Simulation summary

| Crystal | Symmetry | System | Method | Remark | Computed smallest direct gap [eV] | measured |
|---|---|---|---|---|---|---|
| Zn₂MgO₃ | P-3m1, #164 | (0001) plane strained biaxially by +3% | GW (G0W0@PBE) | - | 3.151 | Zn2MgO3 (alloy, P63mc): band gap 3.99 eV (film, optical transmission) |
| elemental selenium | P3₁21, #152 | +1.5% axial strain along [0001] at fixed cross-section | HSE06@PBE | doubtful: the k-points may have missed a band edge, or a crossing of bands | 0.966 | unstrained Se (P3221): smallest direct gap 1.95 eV (at an unstated temperature) |
| LuGaO3 | C2/m | - | WC | - | 2.876 | - |
| trisodium orthovanadate | I-42m, #121 | (001) plane strained biaxially by +1.6% | DFT (PBE) | - | 3.920 | - |
| Ga3AlP4 | R3m | at 6 GPa | vdW-DF-cx | - | 1.765 | - |
| H₂ZnO₂ | - | two-dimensional crystal, +1% in-plane biaxial strain | DFT (PBEsol) | - | 2.300 | - |
| Rb2PtCl4 | P4/mmm | on the lattice of Cs2PtCl4 | HSE06@PBE | - | 3.607 | - |
| GaAl₂LaO₆ | R3, #146 | constrained to the InAl₂GaO₆ lattice | DFT (PBEsol) | - | 4.333 | - |
| Mo₄S₄Se₃Te | Pm, #6 | - | rev-vdW-DF2 | - | 1.093 | - |
| rock salt gallium mononitride | - | - | DFT-LDA | - | 3.205 | GaN (P63mc): band gap 3.4 eV (bulk) |
| HInO2 | Pmn21 | at 10 GPa | r2SCAN meta-GGA | - | 3.013 | HInO2 (Pmn21): optical gap 3.7 eV (at an unstated temperature, by diffuse reflectance, on a powder) |
| aluminium nitride | - | -0.5% uniaxial deformation along [0001] | DFT (PBEsol) | - | 4.104 | unstrained AlN (wurtzite, P63mc): band gap 6.2 eV (298 K) |
| Ge₂SiN₄ | I-42d, #122 | (001) plane strained biaxially by -1.2% | PBE+D3 | - | 2.739 | - |
| Pb2HfTiO6 | Pmm2 | - | r2SCANh | doubtful: the k-points may have missed a band edge, or a crossing of bands | 3.524 | - |
| cadmium(II) telluride | - | +1% biaxial strain in (110), no Poisson relaxation | DFT-LDA | - | 0.402 | unstrained CdTe (F-43m): band gap 1.56 eV (0 K) |
| magnesium monoxide | P4₂/mnm, #136 | +2% axial strain along [001] at fixed cross-section | DFT (PBEsol) | - | 3.256 | unstrained MgO (Fm-3m): band gap 7.83 eV |
| KAg2I3 | Cmcm | - | HSE06@PBE | - | 3.091 | - |
| RbLiSn2Cl6 | P4/mmm | at 3 GPa | DFT (PBE) | - | 0.458 | - |
| sodium lanthanum titanate | I-42m, #121 | (100) plane strained biaxially by +2.4% | DFT (PBE) | - | 1.947 | - |
| stishovite (silicon(IV) oxide) | P4₂/mnm, #136 | - | DFT-LDA | - | 5.348 | optical gap 8.75 eV (single crystal, 290 K, optical absorption threshold) |
| Ga₂SeS | - | two-dimensional crystal | r2SCAN meta-GGA | - | 2.153 | - |
| ZrAl₂MgO₆ | I-42m, #121 | 5 GPa | GLLB-SC | - | 5.502 | - |
| BeCdSeTe | P3m1, #156 | - | DFT (PBEsol) | - | 1.190 | - |
| AlGa₅P₆ | P3m1, #156 | (0001) plane strained biaxially by +0.5% | HSE06@PBE | - | 2.049 | - |